First-principles data

Within SevenNet-0 (machine-learned potential), PdCo (P-3m1) (biaxially strained by -2% in the (0001) plane) (remark: not the ground state) is found to have a volume of 13 Å³ per atom.

TaNb2CP2 (Cm) was studied in SevenNet-l3i5 (machine-learned potential), where its volume equals 15 Å³ per atom.

Within PBE, IrAgCuAl9 (P4mm) (biaxially strained by +1.5% in the (001) plane) is found to have a volume of 16 Å³ per atom.

Within r2SCAN, ZrPtNi2Si4 (Pm) is found to have a volume of 15 Å³ per atom.

Within PBE, Rb3NaMg4F12 (Im-3m) is found to have a volume of 14 Å³ per atom.

gamma-SnF2 (biaxially strained by +1% in the (001) plane) was studied in LAK, where its volume equals 18 Å³ per atom. When unstrained SnF2 (P212121) is measured, the volume is 18.11 Å³/atom (diffraction).

Within PBEsol, Rh2NiCu (Cm) is found to have a volume of 12 Å³ per atom.

NbAsI (Cm) (uniaxial strain ∥ [100]: -3%) was studied in PET-OMat-S (machine-learned potential), where its volume equals 27 Å³ per atom.

Nb3Au (Pm-3n) was studied in vdW-DF-cx, where its volume equals 17 Å³ per atom. Experimentally, it has a volume of 17.56 Å³/atom (diffraction).

Within PBE, GeSi3 (R3m) is found to have a volume of 21 Å³ per atom.

AlBAs2 (P-6m2) was studied in PBE+D3, where its volume equals 26 Å³ per atom.

Within LDA, Ge2C (P-3m1) is found to have a volume of 17 Å³ per atom.

NbPO5 (C2/c) was studied in WC, where its volume equals 13 Å³ per atom. Measurements on NbPO5 (P4/n) find a volume of 11.97 Å³/atom (diffraction).

In8P5As3 (Pm) (+1.6% uniaxial strain along [100]) was studied in PBE, where its volume equals 28 Å³ per atom.

Within PW91, Ti (Fm-3m) is found to have a volume of 17 Å³ per atom. In the lab, Ti (P63/mmc) shows a volume of 17.64 Å³/atom (diffraction).

cubic perovskite AgMgF3 (Pm-3m) was studied in LDA, where its volume equals 11 Å³ per atom.

Within r2SCAN, LaYNb2O8 (P2) is found to have a volume of 13 Å³ per atom.

Within MACE-MPA-0 (machine-learned potential), HfNi2Sb (P63/mmc) (biaxially strained by +1.5% in the (11-20) plane) is found to have a volume of 16 Å³ per atom.

Within PET-OMAD-S+D3(BJ) (machine-learned potential), InTe (R3m) is found to have a volume of 33 Å³ per atom. As measured, InTe (Fm-3m) has a volume of 29.22 Å³/atom (diffraction).

Within r2SCAN, Na3AgO (Pm-3m) is found to have a volume of 19 Å³ per atom.

Within PBEsol, InGa3P4 (P3m1) is found to have a volume of 21 Å³ per atom.

MgNi2P (Pnma) (uniaxial strain ∥ [001]: +0.5%) was studied in PET-MAD-S 1.6 (machine-learned potential), where its volume equals 13 Å³ per atom.

Within PBEsol, PtCu3Al6 (Pm) (uniaxial strain ∥ [001]: +2%) is found to have a volume of 15 Å³ per atom.

Within GFN1-xTB (tight binding), Ga2PAs (P3m1) (under an applied pressure of 4.5 GPa) is found to have a volume of 22 Å³ per atom.

Cd6Mg2S3Se5 (R3m) was studied in PBEsol, where its volume equals 21 Å³ per atom.

Ni2InSb (Fm-3m) (under an applied pressure of 2 GPa) was studied in MACE-MPA-0 (machine-learned potential), where its volume equals 16 Å³ per atom.

rock-salt ScAs (Fm-3m) (biaxially strained by +2% in the (001) plane) was studied in PBE, where its volume equals 21 Å³ per atom. Experiment gives unstrained ScAs (Fm-3m) a volume of 20.39 Å³/atom (diffraction).

Within PBE, HfSc3N4 (Pm-3m) is found to have a volume of 11 Å³ per atom.

K5NaTe3 (P-62m) was studied in LDA, where its volume equals 40 Å³ per atom.

Within SevenNet-0 (machine-learned potential), beta-CoGa (biaxially strained by +3% in the (110) plane) is found to have a volume of 12 Å³ per atom. Experiment gives unstrained CoGa (Pm-3m) a volume of 11.98 Å³/atom (diffraction).

Within PET-MAD-S 1.6 (machine-learned potential), TaMoN (P4/nmm) is found to have a volume of 12 Å³ per atom. When it is measured, the volume is 12.34 Å³/atom (diffraction).

Y4MgZnSe8 (F-43m) (at 1 GPa) was studied in MACE-MPA-0+D3(BJ) (machine-learned potential), where its volume equals 27 Å³ per atom.